tetragonal NaI3O8 in P-4, P-for-O substitution (P_O) (site 4 of 4), 3.12% P substitution by hybrid DFT (HSE06) -> computed largest eigenvalue gap in the neighborhood of the Fermi level 1.690 eV, computed energy separation between the highest filled and lowest empty states 1.690 eV, total spin moment per cell 1 μB, largest local magnetic moment (spin contribution) 0.526 μB
trigonal Al2In4P3As3 in P3m1, Fe-for-Al substitution (Fe_Al) (site 1 of 2), 1-in-8 replacement by HSEsol -> computed largest eigenvalue gap in the neighborhood of the Fermi level 0.772 eV, computed energy separation between the highest filled and lowest empty states 0.772 eV, total spin moment per cell 5 μB, largest local magnetic moment (spin contribution) 3.792 μB
tetragonal AlInCu2Te4 in I-4 by DSH -> computed largest eigenvalue gap in the neighborhood of the Fermi level 1.819 eV, computed energy separation between the highest filled and lowest empty states 1.819 eV
rhombohedral BiAg2LiCl6 in R3, neutral Cl vacancy (V_Cl) (site 1 of 2), 30-atom host supercell by DSH (remark: doubtful) -> computed largest eigenvalue gap in the neighborhood of the Fermi level 2.065 eV
Cu2HgSiS4 in Pmn21, Ge substituting for Hg, 1 in 4 by hybrid DFT (HSE06) -> computed largest eigenvalue gap in the neighborhood of the Fermi level 1.795 eV, computed energy separation between the highest filled and lowest empty states 1.795 eV
ZnPSeS2, sheet by HISS -> computed largest eigenvalue gap in the neighborhood of the Fermi level 3.595 eV, computed energy separation between the highest filled and lowest empty states 3.595 eV
δ′-SrSiO3, H-for-O substitution (H_O) (site 3 of 6), 1-in-24 replacement by MS1 -> computed largest eigenvalue gap in the neighborhood of the Fermi level 2.467 eV, computed energy separation between the highest filled and lowest empty states 2.078 eV
orthorhombic Al4As3Sb in I212121, neutral H interstitial (H_i), 32-atom host supercell by hybrid DFT (HSE06) (remark: doubtful) -> computed largest eigenvalue gap in the neighborhood of the Fermi level 0.995 eV
AlSCl, neutral Al vacancy (V_Al) in a sheet, 36-atom host supercell by DFT (PBEsol) -> computed largest eigenvalue gap in the neighborhood of the Fermi level 2.804 eV, computed energy separation between the highest filled and lowest empty states 0.712 eV
trigonal Zn4STe3 in P3m1, Au-for-Zn substitution (Au_Zn) (site 4 of 4), 1-in-16 replacement by DD-r2SCANH (remark: doubtful) -> computed largest eigenvalue gap in the neighborhood of the Fermi level 0.869 eV, total spin moment per cell 0.000 μB, largest local magnetic moment (spin contribution) 0.000 μB
wurtzite MgTe in P63mc by WC -> computed largest eigenvalue gap in the neighborhood of the Fermi level 2.529 eV, computed energy separation between the highest filled and lowest empty states 2.529 eV; vs lab value: band gap = 3.49 eV (β, wurtzite, direct)
hexagonal GaMnLa3Se7 in P63, neutral Se vacancy (V_Se) (site 2 of 3), 24-atom host supercell by DFT (r2SCAN) (remark: not the ground state) -> computed largest eigenvalue gap in the neighborhood of the Fermi level 1.253 eV, computed energy separation between the highest filled and lowest empty states 1.253 eV
monoclinic CdPb3S2Te2 in Pm, Ga-for-Cd substitution (Ga_Cd), 1-in-4 replacement by DFT (r2SCAN) -> computed largest eigenvalue gap in the neighborhood of the Fermi level 0.264 eV, computed energy separation between the highest filled and lowest empty states 0.000 eV
pyrite-type SiN2, Ti-for-Si substitution (Ti_Si), 1-in-16 replacement by DFT (r2SCAN) (remark: doubtful) -> computed largest eigenvalue gap in the neighborhood of the Fermi level 3.040 eV
monoclinic Hg2Cd3Te5 in Cm, neutral Te-on-Hg antisite defect (Te_Hg) (site 2 of 2), 30-atom host supercell by hybrid DFT (HSE06) -> computed largest eigenvalue gap in the neighborhood of the Fermi level 1.027 eV, computed energy separation between the highest filled and lowest empty states 1.027 eV
monoclinic Zn6Cd3Se3AsTe5 in Cm, intermediate pair configuration by DFT (r2SCAN) -> computed largest eigenvalue gap in the neighborhood of the Fermi level 0.971 eV, computed energy separation between the highest filled and lowest empty states 0.000 eV
monoclinic TaInBaO5 in C2/c, neutral In-on-Ta antisite defect (In_Ta), 32-atom host supercell by DD-RSH-CAM (remark: doubtful) -> computed largest eigenvalue gap in the neighborhood of the Fermi level 3.813 eV
monoclinic Al4GaNAs4 in Cm by DFT-LDA -> computed largest eigenvalue gap in the neighborhood of the Fermi level 0.446 eV, computed energy separation between the highest filled and lowest empty states 0.446 eV
rhombohedral HgCd6Te7 in R3m, neutral Cd vacancy (V_Cd) (site 6 of 6), 42-atom host supercell by DFT (PBEsol) -> computed largest eigenvalue gap in the neighborhood of the Fermi level 0.214 eV, computed energy separation between the highest filled and lowest empty states 0.000 eV
bixbyite Mn2O3 in Ia-3, neutral Mn vacancy (V_Mn) (site 1 of 2), 40-atom host supercell by r2SCAN50 -> computed largest eigenvalue gap in the neighborhood of the Fermi level 5.138 eV, computed energy separation between the highest filled and lowest empty states 5.138 eV, total spin moment per cell 57 μB, largest local magnetic moment (spin contribution) 3.614 μB; vs lab value: Mn2O3 (Ia-3): band gap = 1.4 eV (film, optical absorptance)
pyroxene MnNaGe2O6, N-for-O substitution (N_O) (4-fold site), 8.33% N substitution by hybrid DFT (HSE06) -> computed largest eigenvalue gap in the neighborhood of the Fermi level 2.267 eV, computed energy separation between the highest filled and lowest empty states 2.267 eV, total spin moment per cell 7 μB, largest local magnetic moment (spin contribution) 3.535 μB
orthorhombic Al5GaN6 in Amm2, neutral Al vacancy (V_Al) (site 3 of 5), 48-atom host supercell by DFT (r2SCAN) (remark: doubtful) -> computed largest eigenvalue gap in the neighborhood of the Fermi level 2.971 eV, computed energy separation between the highest filled and lowest empty states 0.000 eV
tetragonal Cd4MgS5 in I-4m2, neutral S vacancy (V_S) (site 2 of 3), 30-atom host supercell by hybrid DFT (HSE06) -> computed largest eigenvalue gap in the neighborhood of the Fermi level 2.372 eV, computed energy separation between the highest filled and lowest empty states 2.372 eV
tetragonal perovskite TiPbO3, Rh-for-Pb substitution (Rh_Pb), 1-in-8 replacement by hybrid DFT (HSE06) (remark: doubtful) -> computed largest eigenvalue gap in the neighborhood of the Fermi level 2.155 eV
orthorhombic CrScO3 in Pnma, neutral Cr vacancy (V_Cr), 40-atom host supercell by RS-DDH (remark: not the ground state) -> computed largest eigenvalue gap in the neighborhood of the Fermi level 0.976 eV, computed energy separation between the highest filled and lowest empty states 0.938 eV, total spin moment per cell 18 μB, largest local magnetic moment (spin contribution) 2.570 μB
Ga4Al4P7As in Cm, Si substituting for P (site 6 of 7), 1 in 21 by hybrid DFT (HSE06) (remark: doubtful: the cell isn't fully relaxed) -> computed largest eigenvalue gap in the neighborhood of the Fermi level 1.853 eV, computed energy separation between the highest filled and lowest empty states 0.000 eV
monoclinic Cu2NaK3As2 in Pm, Pb-for-Na substitution (Pb_Na), 1-in-4 replacement by hybrid DFT (HSE06) (remark: doubtful) -> computed largest eigenvalue gap in the neighborhood of the Fermi level 0.747 eV
monoclinic MnZnAc2O6 in C2/m by B3LYP -> computed largest eigenvalue gap in the neighborhood of the Fermi level 3.304 eV, computed energy separation between the highest filled and lowest empty states 3.304 eV, largest local magnetic moment (spin contribution) 2.682 μB
trigonal TiInNaF6 in P312, Cl-for-F substitution (Cl_F), 1-in-18 replacement by hybrid DFT (HSE06) -> computed largest eigenvalue gap in the neighborhood of the Fermi level 3.538 eV, computed energy separation between the highest filled and lowest empty states 3.538 eV
orthorhombic B5N3P2 in Imm2, neutral B vacancy (V_B) (next to 3 N), 70-atom host supercell by hybrid DFT (HSE06) (remark: doubtful: the moment doesn't fit the electron count, so bands are partly filled on this k-mesh) -> computed largest eigenvalue gap in the neighborhood of the Fermi level 0.497 eV, computed energy separation between the highest filled and lowest empty states 0.000 eV, total spin moment per cell 1.5 μB, largest local magnetic moment (spin contribution) 0.249 μB
alpha-MoNiO4, Nb-for-Mo substitution (Nb_Mo) (site 2 of 2), 12.5% Nb substitution by hybrid DFT (HSE06) -> computed largest eigenvalue gap in the neighborhood of the Fermi level 2.807 eV, computed energy separation between the highest filled and lowest empty states 0.756 eV, total spin moment per cell 15 μB, largest local magnetic moment (spin contribution) 1.743 μB; vs lab value: undoped MoNiO4 (C2/m): optical gap = 2.81 eV (powder, UV-Vis diffuse reflectance)
trigonal Mg2SiO4 in P-3m1, C-for-O substitution (C_O) (site 1 of 2), 1-in-24 replacement by HISS -> computed largest eigenvalue gap in the neighborhood of the Fermi level 4.849 eV, computed energy separation between the highest filled and lowest empty states 4.849 eV, total spin moment per cell 2 μB, largest local magnetic moment (spin contribution) 0.982 μB; vs lab value: undoped Mg2SiO4 (forsterite, Pnma): band gap = 8.7 eV (300 K, normal-incidence specular reflectance)